Calculations on Tc2Ti15Ca15O48 (P1, #1) with r²SCAN yield an average volume per atom of 11.2 Å³/atom.
In the lab, BiTe (P-3m1) shows a volume of 33.89 Å³/atom (diffraction). Calculations on BiTe (C2/m) with r²SCAN yield an average volume per atom of 36.2 Å³/atom.
With r²SCAN+rVV10, we obtain for Ga8Cu7Se16 (P-4, #81) an average volume per atom of 21.9 Å³/atom.
In experiments on Ir2BaP2 (I4/mmm), the volume is 19.58 Å³/atom (diffraction). Calculations on Ir2BaP2 (I4/mmm, #139) with r²SCAN+rVV10 yield an average volume per atom of 19.7 Å³/atom.
Calculations on CdMgAsCl (I212121, #24) with r²SCAN+rVV10 yield an average volume per atom of 27.6 Å³/atom.
Calculations on ZnCdGeSiN4 (I-4, #82) with r²SCAN yield an average volume per atom of 11.6 Å³/atom.
Calculations on Ta2Hf3Si3N (P63/mcm, #193) with r²SCAN yield an average volume per atom of 15.3 Å³/atom.
Calculations on CuSiAsS (R3m, #160) with HSE06 yield an average volume per atom of 19.3 Å³/atom.